Compound, Symmetry, Case, Method, Calculated lowest direct bandgap [eV], experiment
delafossite CuLaO2, R-3m, -, r2SCAN, 2.759, -
B2NP, P3m1, "+3% uniaxial strain along [0001], other dimensions held", PW91, 0.725, -
Al₃As₂GaSb₂, "Cmm2, no. 35", +3.6% (001) biaxial strain, HSE06@PBE, 0.835, -
zircon-type thorium germanate, -, under uniaxial strain of -3% in the [100] direction, r2SCAN+rVV10, 4.719, -
carbon dioxide (CO₂), "P6₄22, no. 181", -, HSE06@PBE, 8.811, -
GaAlN2, P3m1, +2.4% biaxial strain in the (0001) plane, HSE06@PBE, 3.407, -
Al₂As₃In, "P3m1, no. 156", -, LDA, 0.655, -
cesium copper tribromide (CsCuBr₃), "C222₁, no. 20", -, PBEsol, 0.411, -
4H-gallium(II) selenide, -, "[112̄0] axis strained by +1%, remaining dimensions unchanged", r2SCAN, 1.318, "GaSe (P63mc): band gap 2.3 eV (film, 3 layers, 77 K, scanning tunnelling spectroscopy)"
GeMg₂N₄Si, "Pc, no. 7", under uniaxial strain of +0.75% in the [100] direction, revPBE+D3(BJ), 3.986, -
CdSeSnTe, -, nanosheet, r2SCAN, 1.323, -
HfZrO4, P-4m2, +3% biaxial strain in the (001) plane, PW91, 3.757, -